Calculated properties

At the hybrid DFT (HSE06) level, alpha-As2Te3 shows a calculated band gap of 0.71 eV. Measurements on it find a band gap of 1.0 eV (298 K).
At the PW91 level, NaCl-type LiH ((001)-plane biaxial strain: +1%) shows a calculated band gap of 3.08 eV.
According to optB86b-vdW, NiSb3 (space group Im-3) has a calculated band gap of 0.00 eV.
According to DFT (LDA), famatinite Cu3SbS4 (space group I-42m) (+2% biaxial strain in the (001) plane, other dimensions held) has a calculated band gap of 0.00 eV. As measured, unstrained Cu3SbS4 (famatinite, I-42m) has a band gap of 0.74 eV (298 K).
According to DFT (PBEsol), Al2GaInN4 (space group Pm) (+1.5% axial strain along [100] at fixed cross-section) has a calculated band gap of 1.50 eV.
At the rVV10 level, Ti2MoSe6 (space group C2/m) shows a calculated band gap of 0.00 eV.
According to DFT (LDA), ordered WSe1.5Te0.5 (space group P3m1) has a calculated band gap of 0.61 eV.
At the DFT (PBE) level, Be2NbScSi2 (space group P-3m1) (at 4 GPa) shows a calculated band gap of 0.00 eV.
At the PBE0@PBE level, B3As2Sb (space group Cm) shows a calculated band gap of 2.10 eV.
At the PW91 level, GaAlN2 (space group R-3m) (-1% biaxial strain in the (0001) plane) shows a calculated band gap of 2.43 eV.
At the WC level, VNbTi2O8 (space group Immm) ((010)-plane biaxial strain: -2.4%) shows a calculated band gap of 0.00 eV.
According to DFT (r2SCAN), MgCd3O4 (space group Pm-3m) has a calculated band gap of 0.36 eV.
According to optB88-vdW, AlTa3C2 (space group P6_3/mmc) ((10-10)-plane biaxial strain: +0.75%) has a calculated band gap of 0.00 eV.
At the PBE+rVV10L level, VZrMo2Se8 (space group P-3m1) shows a calculated band gap of 0.00 eV.
According to DFT (PBE), ordered SnS1.75Se0.25 (space group Pm) has a calculated band gap of 0.81 eV.
At the DFT (PBEsol) level, InGaSe2 (space group I222) (+1.5% biaxial strain in the (001) plane, other dimensions held) shows a calculated band gap of 0.00 eV.
According to DFT (PBEsol), HfGeSi2O8 (space group P3m1) has a calculated band gap of 4.34 eV.
According to DFT (r2SCAN), Zr3SiO8 (space group P-43m) has a calculated band gap of 4.38 eV.
According to DFT (PBEsol), rock-salt TaC has a calculated band gap of 0.00 eV.
At the DFT (LDA) level, wurtzite AlSb (space group P63mc) shows a calculated band gap of 0.84 eV. In the lab, AlSb (F-43m) shows a band gap of 1.6 eV.
According to LAK, Mo2WTaP4 (space group Pmm2) has a calculated band gap of 0.00 eV.
At the PBE0 level, cubic MnRb2F6 shows a calculated band gap of 6.42 eV.
At the DFT (PBE) level, Al3Sb2As (space group P3m1) shows a calculated band gap of 0.34 eV.
At the DFT (r2SCAN) level, GaPO4 (space group I-4) shows a calculated band gap of 5.57 eV. As measured, GaPO4 (P3121) has a band gap of 7.1 eV.
According to DFT (PBE), a 2D sheet of NiO (uniaxial ΔL/L_0 = -1.6% along the in-plane direction orthogonal to a shortest lattice vector) has a calculated band gap of 0.00 eV.
According to GLLB-SC, a 2D sheet of InTe (biaxially strained in plane by +2%) has a calculated band gap of 1.82 eV.
At the DFT (PBEsol) level, GePb5C2 (space group R3m) shows a calculated band gap of 0.00 eV.
At the DFT (LDA) level, rock-salt LiI shows a calculated band gap of 4.28 eV. Measurements on LiI (Fm-3m) find a band gap of 6.1 eV (NaCl structure).
According to DFT (PBEsol), ordered Cd0.5Zn0.5S (space group P3m1) (+3% (0001) biaxial strain, out-of-plane dimension fixed) has a calculated band gap of 1.19 eV.
At the DFT (PBE) level, rock-salt SnSe (+0.75% axial strain in the [001] direction) shows a calculated band gap of 0.00 eV. As measured, unstrained SnSe (orthorhombic distorted rocksalt) has a band gap of 0.9 eV.
At the rev-vdW-DF2 level, ordered W0.5Mo0.5S2 (space group Pm) ((001)-plane biaxial strain: +1.5%) shows a calculated band gap of 0.76 eV. When unstrained W0.5Mo0.5S2 (alloy, P63/mmc) is measured, the band gap is 1.4 eV (photoluminescence at ambient conditions).
At the HSE06@PBE level, a sheet of Ge4NH4Cl shows a calculated band gap of 2.09 eV.